(100) GeSiO₄ surface (P4̄2₁m), film thickness 6.5 Å | PBEsol | ionization potential 8.31 eV
(110) chalcopyrite InCuSe₂ surface (I4̄2d), film thickness 8.3 Å | PBEsol | ionization potential 5.08 eV [measured: InCuSe2 (I-42d): ionisation energy 5.65 eV (single crystal, (011) face, photoelectron spectroscopy)]
Mg3Zn2O5 (Immm), (010) surface, 8.5 Å film | LDA (remark: doubtful: the cell isn't fully relaxed) | ionization potential 5.30 eV
GaInSb₂, thin film exposing the (112̄0) face, thickness ≈ 9 Å, As substituted for the outermost Sb | PBEsol | ionization potential 4.91 eV
GeSi2N4 (P21/m), (010) surface, 7.4 Å film | PBEsol | ionization potential 5.89 eV
corundum (Al₂O₃), (0001) surface plane, film thickness 4.4 Å | PBEsol | ionization potential 5.71 eV
InP, (110) film, about 13 Å thick, with Sb for the outermost P | HSE06@PBE | ionization potential 4.59 eV
(0001) α-Ga₂O₃ surface, film thickness 6.7 Å | HSE06@PBE | ionization potential 8.48 eV
(0001) SnO₂ surface (P3₂21), film thickness 10.6 Å | PBEsol | ionization potential 7.50 eV [measured: SnO2 (P42/mnm): ionisation energy 7.9 eV]
MoSeS (P3̄m1), nanosheet, layer count 4 | PW91 | ionization potential 5.28 eV
HgCd2S2Se (P3m1), (11-20) surface, 8.4 Å film | PBEsol | ionization potential 5.72 eV
In₂SeS, nanosheet | HSE06 (remark: doubtful) | ionization potential 6.76 eV
(100) GeSi₅ surface (Imm2), 7.8-Å-thick slab passivated with hydrogen | HSE06@PBE | ionization potential 5.10 eV
(100) monoclinic GaInO₃ surface, film thickness 19.4 Å | HSE06@PBE | ionization potential 7.97 eV
PbBr₂ (R3̄m), nanosheet, layer count 3 | LDA | ionization potential 7.13 eV
Mo₃WO₁₂ (Cm), nanosheet, 1-layer-thick film | HSE06@PBE (remark: doubtful) | ionization potential 9.69 eV
(112̄0) wurtzite AlN surface (P6₃mc), film thickness 6.3 Å | HSE06 | ionization potential 6.67 eV [measured: AlN (P63mc): ionisation energy 9.5 eV (air-exposed epitaxial film, unchanged after sputter and anneal, synchrotron ARUPS)]
(100) CdZn₂S₃ surface (Cmc2₁), film thickness 11.9 Å | PBE | ionization potential 6.24 eV
1T-HfSe₂, nanosheet, layer count 2 | LAK | ionization potential 5.85 eV
2H-MoTe₂, nanosheet, layer count 3 | rev-vdW-DF2 | ionization potential 4.99 eV [measured: MoTe2 (P63/mmc): ionisation energy 4.9 eV ((0001) face, photoemission)]
AlGa₂As₃, thin film exposing the (112̄0) face, slab thickness ca. 8 Å, Miller indices {110} referred to the underlying cubic lattice | LDA | ionization potential 5.31 eV
(100) Sn₂CdO₃ surface (C2/m), film thickness 13.7 Å | PBE | ionization potential 4.21 eV
(112̄0) BeCdSeTe surface (P3m1), film thickness 12.5 Å | PBE0@PBE | ionization potential 6.34 eV
LuTaO4 (P2/c), (001) surface, 5.2 Å film | PBE+rVV10L | ionization potential 6.77 eV